Simulation summary

At the LDA level, a Ge dopant on an In site in a sheet of BiInS3 (1 in every 7 substituted) (remark: doubtful) shows a calculated maximum bandgap in the neighbourhood of the Fermi energy of 0.653 eV. According to PET-MAD-S 1.6 (machine-learned potential), Ta2W2TiC5 (space group I4/mmm) has a bulk modulus B0 of 293 GPa. In experiments on the (110) surface of GaP (F-43m), the ionisation energy is 6.01 eV ((110) face). At the PBEsol level, GaP (110) (9.6-Å-thick slab) shows a VBM depth below vacuum of 5.32 eV. According to PBEsol, L12 Fe3Pt (111) (8.5-Å-thick slab) has a N(E) within ~0.2 eV of EF of 1.214 states/eV per atom, a spin polarization P close to the Fermi level of -59.52 % and a highest spin magnetic moment among all atomic sites of 2.779 μB. According to HSEsol, In2PAs (space group P3m1) has a calculated maximum bandgap in the neighbourhood of the Fermi energy of 0.936 eV and a calculated energy separation between the highest filled and lowest empty states of 0.936 eV. At the PBEsol level, a neutral C vacancy in YbC6 (space group P63/mmc) (56-atom cell) shows an average nearest-neighbor outward relaxation at the defect site of 0.066 Å and a largest atomic shift in the host crystal of 1.057 Å. At the PBEsol level, the neutral Si vacancy (10-fold site) in Ta5Si3 (space group Fmmm) (32-atom simulation cell) shows an average nearest-neighbor outward relaxation at the defect site of -0.017 Å and a largest atomic shift in the host crystal of 0.062 Å. At the PET-OMat-S (machine-learned potential) level, Hf3As2S3 (space group P-62m) shows a mean atomic volume of 20.7 Å^3/atom. At the PBE level, an Al dopant on a Zn site in CuZnO2 (space group P-4m2) (1 in every 8 substituted) shows a N(E) within ~0.4 eV of EF of 0.566 states/eV per atom, a spin polarization P close to the Fermi level of -55.76 %, a cell spin magnetic moment of 6.812 μB and a highest spin magnetic moment among all atomic sites of 0.520 μB. According to LAK, Rh3Co4Ru5 (space group C2) (remark: doubtful: it includes the strain energy of another functional's geometry) has a mixing enthalpy with respect to P-6m2 RhCo3 and P-6m2 RhRu3 of 128.2 meV atom⁻¹. At the LDA level, a neutral Cu-on-In antisite defect in AgCuIn4 (space group I422) (24-atom simulation cell) shows a N(E) within ~0.4 eV of EF of 0.405 states/eV per atom. According to HSE06@PBE, a (100) surface slab of MgF2 (approximately 9 Å thick, with Cl on the outermost F sites) has a calculated band gap of 4.68 eV. At the HSE06 level, a nanosheet of Ga8Te3SeS4 (remark: doubtful) shows an electron affinity χ of 3.71 eV. At the PET-OMat-S (machine-learned potential) level, the (10-10) surface of PtPdSi (space group P-62m) (22.4 Å film) shows a surface energy γ of 1.50 J/m2. According to PBE, Co3Ag (100) (space group I4/mmm) (5.5-Å-thick slab) has a surface energy γ of 1.79 J/m2. According to PBEsol, NaLaTe2 (10-10) (space group R-3m) (6.6-Å-thick slab) has a VBM depth below vacuum of 4.33 eV.